| Formula | Space group | System | lab value | Method | Remark | Result |
|---|---|---|---|---|---|---|
| InBN2 | Pmn21 | - | - | MACE-MPA-0+D3(BJ) (machine-learned potential) | - | enthalpy of formation -0.20 eV per atom |
| Sn3PtTe8 | C2/m | - | - | PBE+D3(BJ) | - | average Te-site bond length (3 nearest neighbors) 2.948 Å |
| MoSnS3Se | P3m1 | - | - | rVV10 | - | bulk modulus B0 41 GPa |
| cubic AgTe3 | #229 | uniaxial ε_[111] = +1.5%, ε⊥ = 0 | - | DFT-LDA | doubtful | D(E) averaged from about 0.2 eV below to about 0.2 eV above EF 0.386 states/eV per atom; Fermi-surface average of vF 8.429 10⁵ m/s |
| tetragonal Mn3Co2Ni | #123 | - | - | DFT (PBE) | without LO-TO splitting | highest-frequency Γ mode without LO–TO splitting 300 1/cm |
| SrCd4S5 | R-3m | at 1.5 GPa | - | DFT (PBEsol) | doubtful | harmonic average of the effective mass of holes over crystal directions 0.500 m0 |
| NaLiCl2 | P4/mmm | -3% biaxial strain in the (001) plane | - | PET-MAD-S 1.6 (machine-learned potential) | - | E_strain 8.836 meV/atom; mean in-plane stress (negative in compression) -2.601 GPa |
| tetragonal ordered GaP0.8As0.2 | #82 | - | - | DFT (PBEsol) | - | C13 57.82 GPa; C33 129.4 GPa; C44 64.76 GPa; Poisson's ratio νH in the Hill approximation 0.241; empirically estimated Vickers hardness 7.708 GPa; longitudinal sound speed in the polycrystalline material 5.823 km s⁻¹ |
| tetragonal TiVO4 | #119 | +2.25% (110) biaxial strain, out-of-plane dimension fixed | - | DFT (PBE) | - | D(E) averaged from about 0.2 eV below to about 0.2 eV above EF 0.541 states/eV per atom; spin polarisation in the vicinity of the Fermi level 97.65 %; largest atomic spin magnetic moment 0.985 Bohr magnetons |
| TaWMoP3 | Amm2 | +1.2% uniaxial strain along [100] | - | DFT (PBEsol) | - | unit-cell edge length a 3.253 Å; b-axis length 3.223 Å; lattice parameter c 16.78 Å; theoretical density 10.45 g/cc; average nearest-neighbor distance 2.466 Å; minimum first-shell distance around W 2.458 Å |
| trigonal MgAl2SiO6 | #164 | - | - | PBE+D3(BJ) | - | harmonic average of the effective mass of holes over crystal directions 1.277 m0 |
| tetragonal PtH4 | #109 | biaxially strained by -1% in the (001) plane | - | PET-OMAD-S (machine-learned potential) | - | atomic volume 7.9 Å3/atom |
| monoclinic zinc germanium dinitride | #14 | - | ZnGeN2 (alloy, P63mc): refractive index 2.35 (film, at 632.8 nm, rutile prism coupling) | DFT (PBEsol) | - | lowest zone-center optical phonon frequency (negative if imaginary) 99.16 1/cm; average ε∞ 5.853; directionally averaged long-wavelength refractive index 2.419 |
| monoclinic VPtS2Se2 | #12 | +2% strain applied along the [001] axis | - | PBE+D3(BJ) | - | first-shell Pt bond distance (max.) 2.556 Å; mean transverse strain ε_trans -0.753 % |
| tetragonal SrRu2PbO6 | #123 | at 2 GPa | - | DFT-LDA | - | atomic volume 11.4 Å3/atom |
| trigonal ordered Cd0.75Mg0.25S0.75Se0.25 | #156 | - | - | HSE06 hybrid DFT | - | computed min. direct gap 2.105 eV |